TaNb₃O₈ (Cmmm) / r2SCAN / near-Fermi-level density of states (DOS, window half-width ≈ 0.4 eV) 0.439 states/eV per atom
Bi₂S₃ (R3̄m) / r2SCAN / heat of formation 0.30 eV/atom; vs experiment: Bi2S3 (Pnma): formation enthalpy -143 kJ/mol, or -0.296 eV/atom (298 K)
SnMoSe₄ (P6̄m2) / rev-vdW-DF2 / near-Fermi-level density of states (DOS, window half-width ≈ 0.2 eV) 0.321 states/eV per atom
AuAgPb₃ (C2), -3% uniaxial strain along [001] / r2SCAN / d_max from Pb to its first coordination shell 3.815 Å / strain averaged over the two transverse directions 1.922 %
SnPtS3Se, sheet / PBE / calculated bandgap 1.23 eV
ZrTi₂N₃ (P3̄m1), +1.5% biaxial strain in the (10-10) plane / PET-OMat-S (machine-learned potential) / energy relative to the unstrained structure 6.622 meV atom⁻¹ / average of the two in-plane principal stresses (tension taken as positive) 6.732 GPa
Ti₄CN₃ (Pm3̄m), +1% uniaxial strain along [110], other dimensions held / PBEsol / nearest-neighbor distance averaged over all atoms 2.112 Å / shortest C nearest-neighbour distance 2.112 Å / d_max from C to its first coordination shell 2.123 Å
Cu3Ni3In2Sb2 (Pmm2) / PBE / near-Fermi-level density of states (DOS, window half-width ≈ 0.2 eV) 0.372 states/eV per atom
HfZrO₄ (P4̄m2), +1% biaxial strain in the (001) plane / GW (G0W0 from LDA) / calculated bandgap 5.89 eV
Ga2TeSe (P-3m1), -1.5% uniaxial strain along [1-100] / MACE-MPA-0+D3(BJ) (machine-learned potential) / energy relative to the unstrained structure 1.193 meV atom⁻¹ / axial stress under uniaxial loading (tensile positive) -0.944 GPa
Cu₂InGaO₄ (P3̄m1), +2.4% uniaxial strain along [1-100] / r2SCAN / electron band mass 0.48 mₑ
RhPd (R-3m), +2.25% biaxial strain in the (0001) plane, other dimensions held / PET-MAD-S 1.6 (machine-learned potential) / energy relative to the unstrained structure 21.35 meV atom⁻¹ / average of the two in-plane principal stresses (tension taken as positive) 10.10 GPa
Cd₂PbGeO₆ (R3) / PET-OMat-S (machine-learned potential) / lowest optical phonon frequency at Γ (imaginary shown as negative) 98.05 1/cm
PbHg2SeTe2 (Imm2) / PBEsol / electron band mass 0.19 mₑ
ScPb2BiO6 (P4/mmm) / LAK / electron band mass 0.32 mₑ
GaAl₂PAs₂ (P3m1), at 2 GPa / HSE06@PBE / calculated bandgap 1.88 eV
NaIO₂Br₂ (Cmcm) / PBEsol / volume per atom 26.0 Å³ per atom
Ge₃Si₁₁ (R3m), -0.5% uniaxial strain along [0001] / PBEsol / calculated bandgap 0.22 eV
Hf₃ZrO₈ (C2/c) / SevenNet-l3i5 (machine-learned potential) / compression modulus 167 GPa
IrRhCo₂ (R3̄m) / PBE / near-Fermi-level density of states (DOS, window half-width ≈ 0.2 eV) 1.387 states/eV per atom / Fermi-surface average of v_F 3.587 10⁵ m/s / spin polarisation of the electronic states near the Fermi level -17.30 % / largest atomic spin magnetic moment 1.734 μ_B
cubic perovskite CsCaCl₃ (Pm3̄m) / r2SCAN+rVV10 (remark: without LO-TO splitting) / maximum zone-center phonon frequency (no LO-TO splitting) 283 1/cm
Ca₂PbSn₅ (Pmmm), +4.5% shear strain between [100] and [001] / PBEsol / nearest-neighbor distance averaged over all atoms 3.255 Å / shortest Sn nearest-neighbour distance 3.242 Å / d_max from Sn to its first coordination shell 3.453 Å
Ga2SeTe2, sheet / revPBE / E_vac − E_F 5.10 eV
Ba₂Mn₂Sb₂O (P6₃/mmc), -1% biaxial strain in the (0001) plane / PBEsol / volume per atom 25.9 Å³ per atom; vs experiment: unstrained Ba2Mn2Sb2O (P63/mmc): volume 27.50 Å³/atom (diffraction)